B2 LiAg(1 1 0) surface, 6.7 Å film by revPBE => WF 3.28 eV
GeSb2SeTe3, Sb-site Pb (site 2 of 2) in a sheet, under +1% of biaxial strain in its plane, 1 in 8 by DFT-PBE (remark: doubtful) => WF 4.75 eV
lanthanum monoselenide, (001) thin film, about 9 Å thick, with Lu for the outermost La by DFT-r2SCAN => WF 2.95 eV
Fe3Ni2 (space group R-3m), (0001) surface, 8.1 Å film by DFT-r2SCAN => WF 3.65 eV
FeSi-type cobalt monosilicide(0 0 1) surface, 13.3 Å film by rVV10 => WF 4.72 eV; vs lab value: CoSi (P213): work function 4.87 eV (polycrystal)
NbMoN2(11-20) surface (space group P3m1, No. 156), 7.3 Å film by DFT-r2SCAN => WF 3.86 eV
rock-salt HfN (space group Fm-3m), (001) surface, 9.1 Å film by RPBE => WF 1.60 eV; vs lab value: HfN (Fm-3m): work function 3.7 eV
Heusler FeCo2In (space group Fm-3m), (110) surface, 8.3 Å film by PW91 => WF 4.36 eV
platinum monosilicide, (010) thin film, about 7 Å thick by DFT-r2SCAN => WF 4.94 eV
In (space group Im-3m), (110) surface, 10.7 Å film by DFT-PBE => WF 3.74 eV; vs lab value: In (I4/mmm): work function 4.12 eV
ZrSi2-type hafnium disilicide(1 0 0) surface, 9.1 Å film by rev-vdW-DF2 => WF 4.76 eV; vs lab value: HfSi2 (Cmcm): work function 4.51 eV (298 K)
NiAs-type palladium monoantimonide(11-20) surface, 6.1 Å film by optB88-vdW => WF 4.63 eV
WPdSi (space group Pnma), (001) surface, 7.5 Å film by DFT-PBE => WF 4.59 eV
SnGe3AsS2Cl (space group Pm, No. 6), 2D slab, 2 layers by DFT (LDA) (remark: doubtful) => WF 4.50 eV
Ta2WSi6, (001) thin film, about 13 Å thick ({0001} on the underlying hexagonal axes), with Hf for the outermost Ta by revPBE => WF 3.06 eV
SnCuO2 (space group P4mm, No. 99), 2D slab, 2 layers by PBE+D3(BJ) (remark: doubtful) => WF 5.17 eV